F6Pb2Zn (I4/mmm, #139); r²SCAN+rVV10; volume: 13.5 A^3/atom
W2CSi (P-6m2); r²SCAN; volume: 12.5 A^3/atom
AsBrCaMn (Pmm2, #25); MACE-MPA-0 (machine-learned potential) (remark: not the ground state); volume: 25.6 A^3/atom
MgCd2Zn2Se5 (C2/m); MACE-MPA-0 (machine-learned potential); volume: 21.4 A^3/atom
NaO2Y (I41/amd, #141); RPBE; volume: 14.2 A^3/atom; vs observed: NaO2Y (C2/c): volume 13.62 Å³/atom (diffraction)
As2S3Y4 (P-6m2, #187); LDA; volume: 24.0 A^3/atom
1T-Se2Ti (P-3m1, #164); rev-vdW-DF2; volume: 21.4 A^3/atom; vs observed: volume 21.60 Å³/atom (diffraction)
Hf5N8Si (R-3m, #166); MACE-MPA-0+D3(BJ) (machine-learned potential); volume: 12.1 A^3/atom
GeSiSn2 (P-4m2, #115), ε_[110] = -1%, uniaxial; LAK; volume: 29.3 A^3/atom
half-Heusler YNiBi (F-43m); BLYP; volume: 23.6 A^3/atom
TiCoCuSb (I41/amd); GGA-PBE; volume: 15.8 A^3/atom
Ge2N4Zr (R3m, #160), ε_[0001] = -1.5%, uniaxial; GGA-PBEsol; volume: 11.2 A^3/atom
AgCu2Sn (Amm2, #38), -1% (100) biaxial strain; GGA-PBEsol; volume: 15.3 A^3/atom
VTi3Si4 (Pmmm), +1% biaxial strain in the (001) plane; r²SCAN; volume: 14.1 A^3/atom
BaDyFe4O7 (P21, #4); PBE+U; volume: 14.4 A^3/atom
cuprite (Cu2O), external pressure of 2 GPa; PBE+U; volume: 13.7 A^3/atom; vs observed: Cu2O (Pn-3m) at ambient pressure: volume 12.97 Å³/atom (diffraction)